DFT results

When Cd4SnS3Te2 (space group I4mm) (at 1 GPa) is calculated with r2SCAN, the DOS near E_F (about ±0.2 eV) is 0.141 states/eV per atom.
When Sb2STe2 (space group C2/m) is calculated with PBE+D3(BJ), the V/N is 29.3 Å³/atom.
When Ca1 F1 H3 Hg1 (space group #38) is calculated with PBE+D3(BJ), the mass per unit volume is 5.022 g/cm3, the mean nearest-neighbor separation is 2.015 Å, the lattice constant a is 3.366 Å, the b-axis lattice constant is 6.921 Å, the c-axis lattice parameter is 7.457 Å and the average distance from the Ca site to its 6 nearest neighbors is 2.246 Å.
We ran MACE-MPA-0 (machine-learned potential) on V13Cu3 (space group P4/mmm) and found that its K_0 is 160 GPa.
When Al2 Bi1 In2 P3 (space group #6) is calculated with PBEsol, the lowest optical phonon frequency at Γ (imaginary shown as negative) is -29.13 cm^-1.
We ran PBE on α-cesium chloride (space group #221) (+0.75% equibiaxial strain in (110)) and found that its strain-induced change in total energy is 0.199 meV/atom and its mean in-plane stress (negative in compression) is 0.184 GPa.
When AlBNAs (space group P3m1) (on the lattice of AlBNP) is calculated with revTPSS (remark: doubtful), the mean Fermi speed is 10.12 10⁵ m/s.
We ran GFN1-xTB (tight binding) on Al5 As6 Ga1 (space group #6) and found that its V/N is 22.1 Å³/atom.
In the lab, AlN (F-43m) shows a band gap of 5.34 eV (zinc blende, indirect). When AlN (space group F-43m) is calculated with HSE06@PBE, the calculated E_gap is 4.61 eV.
When C1 Mo2 N3 Nb2 (space group #139) (at 10 gigapascals) is calculated with r2SCAN, the DOS near E_F (about ±0.2 eV) is 0.544 states/eV per atom.
We ran revPBE on Si4CGe3 (space group Amm2) (+1% uniaxial strain along [010], other dimensions held) and found that its calculated E_gap is 0.00 eV.
When Cr1 O9 Re2 (space group #123) is calculated with PBE, the E_form is -1.61 eV/atom.
When O9 Sr3 Ti2 Zr1 (space group #65) (-2.25% biaxial strain in (001), no Poisson relaxation) is calculated with r2SCAN, the mean nearest-neighbor separation is 2.082 Å, the shortest Ti–neighbor distance in the first coordination shell is 1.893 Å and the distance from Ti to its farthest first-shell neighbor is 2.008 Å.
When Mo1 Se2 Te2 W1 (space group #11) is calculated with LDA, the DOS near E_F (about ±0.4 eV) is 0.320 states/eV per atom.
Experimentally, ZrN (Fm-3m) has a formation enthalpy of -365.3 kJ/mol (298 K, NIST-JANAF thermochemical tables). When rocksalt zirconium nitride (space group #225) is calculated with revTPSS, the E_form is -1.87 eV/atom.
In the lab, unstrained GaN (F-43m) shows a highest zone-centre phonon of 552 cm⁻¹. We ran r2SCAN on zincblende gallium nitride (space group #216) (+1% equibiaxial strain in (001)) (remark: without LO-TO splitting) and found that its ω_max(Γ) is 541 cm^-1.
As measured, ScBO3 (R-3c) has a bulk modulus of 166 GPa (synchrotron powder XRD in a diamond anvil cell at room temperature). When ScBO3 (space group Pmmn) is calculated with MACE-MPA-0 (machine-learned potential), the K_0 is 129 GPa.
When cubic potassium manganese fluoride is calculated with r2SCAN, the magnetic moment is 0.00 μ_B/atom.
We ran rev-vdW-DF2 on H4 Mg3 O5 (space group #164) and found that its G_VRH is 40.55 GPa, its aggregate Young's modulus Y (VRH) is 99.13 GPa, its elastic stiffness c11 is 187.9 GPa, its elastic stiffness c12 is 56.50 GPa and its elastic stiffness c13 is 9.76 GPa.
We ran BLYP+D3 on Ca1 Cu2 O4 (space group #88) (-1.5% equibiaxial strain in (001)) and found that its effective mass of electrons is 2.71 m_0.
As measured, PbSeO3 (P21/m) has a = 4.544, b = 5.514, c = 6.634 Å (single crystal, single-crystal X-ray diffraction, on the paper's own axes). As measured, unstrained PbSeO3 (monoclinic, P21/m) has a density of 7 g/cm³ (298 K). When lead selenite (space group #11) (-1.6% equibiaxial strain in (001)) is calculated with rVV10, the lattice constant a is 4.461 Å, the b-axis lattice constant is 5.521 Å, the c-axis lattice parameter is 6.756 Å, the mass per unit volume is 6.942 g/cm3, the mean nearest-neighbor separation is 1.900 Å and the shortest Se–neighbor distance in the first coordination shell is 1.727 Å.
We ran PET-MAD-S 1.6 (machine-learned potential) on Hf1 O8 Zr3 (space group #12) (at 16 gigapascals) and found that its V/N is 10.3 Å³/atom.
When Mg7La (space group P4/mmm) (+2% biaxial strain in the (001) plane) is calculated with SevenNet-l3i5 (machine-learned potential), the V/N is 25.5 Å³/atom.
Measurements on Si0.5Ge0.5 (alloy, amorphous) find an optical gap of 1.45 eV (film, hydrogenated a-Si,Ge:H, about 50 at.% Ge, glow discharge, Tauc plot). We ran PBE on Ge1 Si1 (space group #38) (+2.4% biaxial strain in (100), no Poisson relaxation) (remark: doubtful: the gap is so narrow that the bands may be crossed or inverted) and found that its calculated E_gap is 0.04 eV.
We ran PBEsol on MgAgAs-type TiPtGe and found that its static relative permittivity is 23.9.
When 1T-platinum diselenide (space group #164) is calculated with LDA, the lowest optical phonon frequency at Γ (imaginary shown as negative) is 165.3 cm^-1.
We ran PBE on Ge5 Si7 (space group #156) (uniaxial [1-100] strain of -2%) and found that its calculated E_gap is 0.00 eV.
We ran PBE on GeSi3O8 (space group C2/m) and found that its hole eff. mass (directional harmonic avg.) is 1.311 m_0.
When CoCuBC (space group Amm2) is calculated with PET-OMat-S (machine-learned potential), the E_form is 0.37 eV/atom.
When Mo2 S3 Se1 (space group #160) (-3% equibiaxial strain in (0001)) is calculated with MACE-MPA-0+D3(BJ) (machine-learned potential), the strain-induced change in total energy is 36.55 meV/atom and the mean in-plane stress (negative in compression) is -11.33 GPa.
When Li1 Mg2 Mn3 O8 (space group #160) is calculated with CHGNet 0.3.0 (machine-learned potential), the V/N is 10.7 Å³/atom.
Experiment gives ZrC (Fm-3m) a bulk modulus of 206 GPa (298 K). When B3 zirconium carbide is calculated with r2SCAN, the K_0 is 152 GPa.